[r2SCAN] SnCuAg2Te4 [Fmm2, #42]: lattice parameter a = 8.703 Å, unit-cell edge length b = 8.712 Å, lattice parameter c = 13.02 Å, ρ = 6.113 g/cc, nearest-neighbor distance averaged over all atoms = 2.644 Å
[HSE06] thortveitite-type In2Ge2O7 [C2/m], -1.2% biaxial strain in the (100) plane: lattice parameter a = 6.749 Å, unit-cell edge length b = 8.740 Å, lattice parameter c = 4.891 Å, ρ = 5.734 g/cc, strain perpendicular to the (100) plane = 1.172 % [experiment: In2Ge2O7 (C2/m): a = 6.647, b = 8.773, c = 4.918 Å (300 K, X-ray diffraction, on the paper's own axes)]
[PBEsol] CoAuAgIn [I-4m2], at 6 GPa: lattice parameter a = 4.500 Å, lattice parameter c = 6.086 Å, ρ = 12.90 g/cc, nearest-neighbor distance averaged over all atoms = 2.716 Å
[PBEsol] AuMnSc2C [P4/mmm, #123] (remark: not the ground state): lattice parameter a = 4.521 Å, lattice parameter c = 3.689 Å, ρ = 7.792 g/cc, nearest-neighbor distance averaged over all atoms = 2.226 Å